Simulation summary

When MnP-type platinum silicide (under uniaxial strain of +2% in the [001] direction) is calculated with r2SCAN+SOC, the volume is 15 Å³ per atom. As measured, unstrained PtSi (Pnma) has a volume of 14.79 Å³/atom (diffraction).